Computed values

hexagonal osmium boride Os$_2$B$_3$ in P6$_3$/mmc / PBEsol / atomic volume: 9.5 Å³ per atom
CsRbAuF6 in Cm, +3% biaxial strain in the (010) plane / r2SCAN / atomic volume: 18.8 Å³ per atom
orthorhombic GaVO$_4$ (gallium orthovanadate) in Cmcm / vdW-DF3-opt1 / atomic volume: 11.5 Å³ per atom
CuAu-ordered copper aluminum selenide, +1.6% uniaxial strain along [110] / LDA / atomic volume: 20.2 Å³ per atom [observed: unstrained CuAlSe2 (I-42d): volume = 21.54 Å³/atom (diffraction)]
1T-platinum ditelluride / WC / atomic volume: 24.8 Å³ per atom [observed: volume = 24.43 Å³/atom (diffraction)]
ZrSn3O8 in I-42m / MS-PBEl / atomic volume: 11.7 Å³ per atom
tetragonal AlN (aluminium nitride) in P4$_2$/mnm / PET-MAD-S 1.6 (machine-learned potential) / atomic volume: 10.8 Å³ per atom [observed: AlN (P63mc): volume = 10.43 Å³/atom (diffraction)]
rhombohedral Al$_3$As$_7$Ga$_2$Sb$_2$ in R3m / LDA / atomic volume: 24.9 Å³ per atom
trigonal intermetallic Y$_3$AuAg$_2$ in P-3m1 / LDA / atomic volume: 22.0 Å³ per atom
orthorhombic strontium bismuth sulfide Sr$_2$Bi$_2$S$_7$ in Imma / SevenNet-0 (machine-learned potential) / atomic volume: 26.6 Å³ per atom
tetragonal As$_2$CsMg$_4$P in P4/mmm, at 3 GPa / LDA / atomic volume: 22.8 Å³ per atom
rhombohedral tin lead oxide SnPbO$_3$ in R3 / PBEsol / atomic volume: 17.6 Å³ per atom [observed: SnPbO3 (Fd-3m): volume = 15.39 Å³/atom (diffraction)]
In4S2Te3Se in P1, -1% biaxial strain in the (010) plane / r2SCAN / atomic volume: 32.5 Å³ per atom
orthorhombic zirconium titanium lead oxide ZrTiPbO$_2$ in Cmcm / MACE-MPA-0 (machine-learned potential) / atomic volume: 15.4 Å³ per atom
cubic barium zirconium lead oxide Ba$_2$ZrPbO$_6$ in Fm-3m, +1% uniaxial strain along [111] / r2SCAN / atomic volume: 15.3 Å³ per atom
cubic BaSi$_2$ (barium silicide) in P4$_3$32 / r2SCAN / atomic volume: 25.5 Å³ per atom [observed: BaSi2 (P-3m1): volume = 25.20 Å³/atom (diffraction)]
monoclinic Mg$_3$S$_2$Se$_2$Zn in C2 / r2SCAN / atomic volume: 23.6 Å³ per atom
Sc6Se5S in P-62m / SevenNet-l3i5 (machine-learned potential) / atomic volume: 20.4 Å³ per atom
orthorhombic barium lanthanum sodium sulfide BaLaNaS$_3$ in Cmcm / HSE06 / atomic volume: 27.4 Å³ per atom
LuInNb2O8 in Cm / r2SCAN+D3(BJ)-ATM / atomic volume: 14.5 Å³ per atom
CaZrN2 in R-3m / PET-MAD-S 1.6 (machine-learned potential) / atomic volume: 13.2 Å³ per atom
Mo3W5 in I-4m2 / PET-OMAD-S (machine-learned potential) / atomic volume: 15.6 Å³ per atom
trigonal tin germanide SnGe$_5$ in P3m1, at 4.5 GPa / MS-B86bl / atomic volume: 23.5 Å³ per atom
SnBrI3 in P21, at 1 GPa / LDA / atomic volume: 37.2 Å³ per atom